First-principles data

Crystal, Space group, Case, experiment, Functional, Remark, Result
ZrSnPtS6, P3m1, -0.5% biaxial strain in the (0001) plane, -, MVS, -, hole mass (harmonic mean over directions) 1.884 m_e
Cu4In2Al2S6TeSe, P1, at 2 GPa, -, DFT (r2SCAN), -, hole mass (harmonic mean over directions) 0.481 m_e
3R-WS₂, -, "+1.5% shear, axes [11̄00] and [112̄0]", "WS2 (single layer, P63/mmc): hole mass = 0.4 m_e (monolayer, film, 110 K, ARPES)", GFN1-xTB (tight binding), -, hole mass (harmonic mean over directions) 0.601 m_e; energy relative to the unstrained cell 1.000 meV/atom; shear stress 1.259 GPa
N, #71, pressure: 1.5 GPa, -, MS0, doubtful, hole mass (harmonic mean over directions) 4.453 m_e
Rb₃NbSe₂Te₂, #42, -, -, optB88-vdW, -, hole mass (harmonic mean over directions) 0.886 m_e
Cs₂ZnSi, #63, -2% equibiaxial strain in (001), -, PBEsol+D3(BJ), -, hole mass (harmonic mean over directions) 0.486 m_e
SrCa2Tl4O9, R32, -, -, DFT (r2SCAN), doubtful, hole mass (harmonic mean over directions) 1.672 m_e
SrCaSnPbTe4, P2/m, +2% uniaxial strain along [010], -, MVS, -, hole mass (harmonic mean over directions) 0.339 m_e
Kr, #229, -, -, mTASK, doubtful, hole mass (harmonic mean over directions) 3.997 m_e
CdTaNO2, P4mm, -, -, WC, -, hole mass (harmonic mean over directions) 0.760 m_e
LiHfPtGa, #216, -, -, DFT (r2SCAN), -, hole mass (harmonic mean over directions) 0.565 m_e; median energy of the optical transitions 3.611 eV
C₂H₆Zn, #14, -, -, HSE06+D3, doubtful, hole mass (harmonic mean over directions) 1.936 m_e
MgCd₂Zn₃Te₆, #8, "-2.25% biaxial strain in (010), no Poisson relaxation", -, DFT (r2SCAN), -, "hole mass (harmonic mean over directions) 0.284 m_e; energy relative to the unstrained cell 11.34 meV/atom; mean in-plane stress, positive in tension -2.546 GPa"
K2SrTa2O7, I4/mmm, -2% uniaxial strain along [110], -, DFT (r2SCAN), -, "hole mass (harmonic mean over directions) 1.979 m_e; energy relative to the unstrained cell 4.014 meV/atom; uniaxial stress, positive in tension -4.476 GPa"
RbKZnTe, F-43m, -, -, DFT (PBEsol), -, hole mass (harmonic mean over directions) 0.505 m_e; shear modulus (Hill average) 9.09 GPa; Young's modulus (Hill average) 22.97 GPa; elastic constant C11 23.54 GPa; elastic constant C12 12.54 GPa
C₁₈H₁₂N₄, #2, pressure: 2 GPa, -, SCC-DFTB+LJ (tight binding), doubtful, hole mass (harmonic mean over directions) 1.940 m_e
KAgH₃, #139, -, -, MS1, -, hole mass (harmonic mean over directions) 0.253 m_e
C₃H₇NO₂Te, #19, -, -, r2SCAN+D3(BJ)-ATM, doubtful, hole mass (harmonic mean over directions) 6.220 m_e
ZnAt₂, #122, -, -, DFT (PBEsol), -, hole mass (harmonic mean over directions) 0.378 m_e; shear modulus (Hill average) 6.62 GPa; Young's modulus (Hill average) 16.39 GPa; elastic constant C11 15.84 GPa; elastic constant C12 3.53 GPa
PbCd₂S₃, #156, -, -, N12, -, hole mass (harmonic mean over directions) 1.610 m_e
O3-NaCoO₂, #166, "+1% uniaxial deformation along [11̄00], cell otherwise fixed", -, WC, doubtful, hole mass (harmonic mean over directions) 4.553 m_e
K₂PdHg₂Cl₈, #12, -, -, WC, doubtful: it relaxed to a cell whose proportions differ from the given one's by over 8%, hole mass (harmonic mean over directions) 1.908 m_e
Al₃GaO₄, #5, -, -, vdW-DF3-opt2, -, hole mass (harmonic mean over directions) 1.198 m_e
C₂H₁₂Ga₂N₂, #14, "+1.5% shear, axes [001] and [010]", -, r2SCAN+D3(BJ), doubtful, hole mass (harmonic mean over directions) 3.576 m_e